BaCo2Si [P6_3/mmc] / GGA-PBEsol / volume: 19.4 Å³/atom
TaNiB [Cmcm], at 4 GPa / HSE / volume: 10.8 Å³/atom
Pd9V7 [I4/mmm] / MACE-MPA-0 (machine-learned potential) / volume: 14.4 Å³/atom
SrCoHgGa2 [P4/mmm] / TM / volume: 20.9 Å³/atom
SeO2 (selenium(IV) oxide) [P1] / r²SCAN+D3(BJ) / volume: 15.7 Å³/atom; vs observed: SeO2 (P42/mbc): volume 14.75 Å³/atom (286 K, diffraction)
Cs3RbSe2 [P-4m2] / SCAN+rVV10 / volume: 47.4 Å³/atom
Rb2PbTe2 [Ibam], +0.75% biaxial strain in the (001) plane / r²SCAN / volume: 47.7 Å³/atom
Al3BGa3Sb7 [R3m] / PET-OMat-S+D3(BJ) (machine-learned potential) / volume: 27.4 Å³/atom
Si (elemental silicon) [Pm-3n] / MACE-MPA-0 (machine-learned potential) / volume: 14.4 Å³/atom; vs observed: Si (Fd-3m): volume 20.02 Å³/atom (300 K, diffraction)
Cu6Ge [R-3m] / GFN1-xTB (tight binding) / volume: 14.6 Å³/atom
Ag4Fe2SSe7Sn2 [Pm] / r²SCAN / volume: 25.8 Å³/atom
B2 FeCo [Pm-3m] / r²SCAN+rVV10 / volume: 11.3 Å³/atom; vs observed: volume 11.66 Å³/atom (diffraction)
Hf2Nb2WC5 [R3m], +0.8% biaxial strain in the (0001) plane / HSE / volume: 11.5 Å³/atom
B3CsS5 [P1] / GGA-PBEsol / volume: 23.0 Å³/atom
O8Sr6Ta [Fm-3m], -3% equibiaxial strain in (001) / MS-PBEl / volume: 17.5 Å³/atom
AlAs3Ga2 [Cmc2_1] / SevenNet-l3i5 (machine-learned potential) / volume: 23.8 Å³/atom